Tl2TeO3 (Pban): calculated and measured properties

Volume
- calculated, DFT (r2SCAN): 21.44 Å³/atom
- lab: 20.07 Å³/atom (diffraction)
- lab: 20.17 Å³/atom (298 K, diffraction)